trigonal Hg2 Se1 Te1 (space group P3m1) was studied in PBE, where its mean atomic volume equals 33.9 Å^3/atom.

A 2D form of germanium telluride was studied in r2SCAN, where its EA equals 3.40 eV.

Within GFN1-xTB (tight binding), hexagonal Mo1 S2 Se2 W1 (space group P-6m2) (under biaxial strain of +1% in the (0001) plane) is found to have a mean atomic volume of 18.5 Å^3/atom.

tetragonal Co3 Fe4 Ni1 (space group I4/mmm) was studied in r2SCAN, where its formation enthalpy equals -0.16 eV/atom.

tetragonal Ba2 O6 Ti1 Zr1 (space group P4/mmm) (under biaxial strain of -2.4% in the (100) plane) was studied in PBEsol, where its strain energy equals 18.31 meV per atom and its half-trace of the in-plane stress tensor (compression negative) equals -9.217 GPa.

When unstrained WO3 (P4/ncc) is measured, the volume is 13.74 Å³/atom (diffraction). α-tungsten(VI) oxide (space group P4/ncc) (under biaxial strain of +1.5% in the (100) plane) was studied in PET-OMAD-S (machine-learned potential), where its mean atomic volume equals 14.0 Å^3/atom.

Within AM05, tetragonal Mg2 Mn1 O6 Ti1 (space group P4/mmm) (remark: not the ground state) is found to have a largest local spin magnetic moment μ_spin of 2.459 μ_B.

CoNiAl2 (space group P4/mmm) was studied in PBE, where its magnetic moment equals 0.13 μ_B/atom.

Within PET-OMat-S (machine-learned potential), cubic germanium monosulfide (space group F-43m) (remark: doubtful: it includes the strain energy of another functional's geometry) is found to have a relative energy E_rel (reference: Pnma structure) of 270.6 meV per atom.

Within mBJ, rhombohedral Cd1 S4 Se1 Zn4 (space group R3m) is found to have a calculated band gap E_g of 2.97 eV.

A 2D form of Li1 Sb1 Se2 (under an in-plane biaxial strain of +2%) was studied in PBEsol (remark: without LO-TO splitting), where its highest Γ-point phonon frequency equals 288 cm^-1.

trigonal lanthanum yttrium oxide (space group P3m1) was studied in revPBE, where its mean atomic volume equals 15.5 Å^3/atom.